Sb2GaP3 [P3m1], on the lattice of In2GaP3 / DFT-PBEsol / computed band gap 0.00 eV
Cd2HgTe3 [P3m1], +1.5% shear strain between [1-100] and [11-20] / PBE0 / computed band gap 1.36 eV
Ga4Se3Te3 [P2/m] / DFT-HSE06 / computed band gap 0.00 eV
ordered W0.5Mo0.5Se2 [P-6m2] / GW (G₀W₀@LDA) / computed band gap 1.08 eV; vs observed: W0.5Mo0.5Se2 (monolayer, P63/mmc): optical gap = 1.65 eV (monolayer, 12 K, photoluminescence)